PBEsol run on Ru2N (I41/amd) finished: N(E) within ~0.2 eV of E_F = 1.217 states/eV per atom
HSE06@PBE run on Ge4SSeTe2 (Pm), (001)-plane biaxial strain: -2% finished: theoretical E_g = 0.55 eV
PBEsol run on HfZr2MoO8 (Pmm2) (remark: doubtful) finished: CBM effective mass = 1.29 m0
LDA run on GaAl2P3 (C222), (010)-plane biaxial strain: -2% finished: hole effective mass m_h* harmonically averaged over directions = 0.294 m0
AM05+U run on CoNi2SO6 (R3) finished: net magnetic moment μ = 0.30 μB per atom
PBE run on Rb2Sn2O3 (R-3m), (0001)-plane biaxial strain: +1% finished: length of lattice vector a = 6.300 Å, length of lattice vector c = 15.30 Å, ρ = 4.321 g/cm3, nearest-neighbor distance averaged over all atoms = 2.392 Å, min. O–1NN distance = 2.092 Å, maximum distance from O to its first-shell neighbors = 2.092 Å [lab value: unstrained Rb2Sn2O3 (R-3m): a = 6.086, c = 15.101 Å (diffraction)]
PBE run on A15 V3Ge (Pm-3n), +1.5% uniaxial deformation along [001] finished: ρ = 6.896 g/cm3, nearest-neighbor distance averaged over all atoms = 2.432 Å, min. Ge–1NN distance = 2.659 Å, maximum distance from Ge to its first-shell neighbors = 2.683 Å, ⟨ε_⊥⟩ = -0.544 %
PBE0@PBE run on Al8Te2Se3S3 (Cm) finished: theoretical E_g = 2.47 eV
MACE-MPA-0 (machine-learned potential) run on MoGe (P213), +2% biaxial strain in the (001) plane, other dimensions held finished: E(ε) − E(0) = 13.84 meV per atom, average in-plane stress (tensile positive) = 6.873 GPa
LDA run on ZnS (P6_3/mmc), NiAs-type starting geometry (remark: doubtful: it includes the strain energy of another functional's geometry) finished: ΔE_f = -0.60 eV atom⁻¹ [lab value: ZnS (phase not stated): formation enthalpy = -206 kJ/mol, or -1.068 eV/atom (298 K)]
PBEsol run on CaZn2P2 (P-3m1), -2% uniaxial deformation along [0001] finished: ⟨ε_⊥⟩ = 0.377 %
PBEsol run on Ba2TiSnO6 (Fm-3m) finished: ρ = 6.707 g/cm3, nearest-neighbor distance averaged over all atoms = 2.164 Å, length of lattice vector a = 8.103 Å, mean distance between the barium site and the 12 closest atoms = 2.865 Å
PET-MAD-S 1.6+D3(BJ) (machine-learned potential) run on As2Te3, free-standing 2D crystal, uniaxial strain of -0.75% parallel to the shortest primitive vector finished: E(ε) − E(0) = 0.237 meV per atom, 2D uniaxial stress σ (positive in tension) = -0.254 N/m
r2SCAN run on Ti4NbN5 (I4/m) finished: length of lattice vector a = 6.761 Å, length of lattice vector c = 4.282 Å, ρ = 6.013 g/cm3, nearest-neighbor distance averaged over all atoms = 2.112 Å, min. Ti–1NN distance = 2.105 Å, maximum distance from Ti to its first-shell neighbors = 2.178 Å
PBEsol run on Al2InGaO6 (R3), +1.6% uniaxial deformation along [11-20] finished: ⟨ε_⊥⟩ = -0.445 %
PBEsol run on high quartz (SiO2), shear strain of +3.6% between the [0001] and [11-20] directions finished: CBM effective mass = 0.52 m0 [lab value: SiO2 (amorphous): electron mass = 0.5 m_e (film, tunnelling effective mass, thermally grown thin oxide, Fowler-Nordheim tunnelling)]
PBEsol run on Y3AlO6 (Cm), (001) in-plane biaxial strain of +2.4%, no out-of-plane cell relaxation finished: CBM effective mass = 0.45 m0
MACE-MPA-0 (machine-learned potential) run on BAl2AsSb2 (Cm) finished: G_H = 27.83 GPa, Young's modulus E in the Hill approximation = 73.54 GPa, ν_H = 0.321, H_V (empirical estimate) = 4.202 GPa, polycrystalline longitudinal sound velocity = 4.837 km/s, polycrystalline shear wave velocity = 2.482 km/s
r2SCAN+D4 run on MgZnO2 (Cm) (remark: doubtful: it includes the strain energy of another functional's geometry) finished: ΔE_f = -2.33 eV atom⁻¹
HSE06@PBE run on Ga8TeSe7 (P3m1), +1.5% uniaxial deformation along [11-20] finished: theoretical direct gap E_g,dir = 1.092 eV
PBEsol run on B2 NiMn (Pm-3m) finished: volume = 11.9 A^3/atom [lab value: volume = 13.23 Å³/atom (diffraction)]
PBEsol run on CdZnO2 (Cm), lattice fixed to that of MnZnO2 finished: nearest-neighbor distance averaged over all atoms = 1.932 Å, mean distance between the cadmium site and the 4 closest atoms = 2.089 Å
PBE run on LaGa2N3 (P-3m1), lattice fixed to that of LaIn2N3 finished: theoretical E_g = 0.00 eV
PBEsol run on PbZnSSe (P3m1) finished: volume = 27.5 A^3/atom